In experiments on GeO2 (P3121), the volume is 13.53 Å³/atom (diffraction).
Q: What does r²SCAN+U+rVV10 give for quartz-type GeO<sub>2</sub>?
A: The V/N is 13.2 Å3/atom.

Task: estimate the r²SCAN+rVV10 result for the copper tin phosphide CuSnP [P6<sub>3</sub>/mmc].
Answer: magnetic moment 0.00 μB/atom

Task: estimate the r²SCAN+rVV10 result for MgB4O7 [Cc].
Answer: ΔE<sub>f</sub> -2.66 eV per atom

Task: estimate the r²SCAN+rVV10 result for Cu<sub>2</sub>TiO<sub>3</sub>(SeO<sub>3</sub>) [C2/m].
Answer: theoretical density 4.60 g/cc, energy above the convex hull of competing phases 40 meV/atom and cohesive energy E<sub>c</sub> 4.85 eV per atom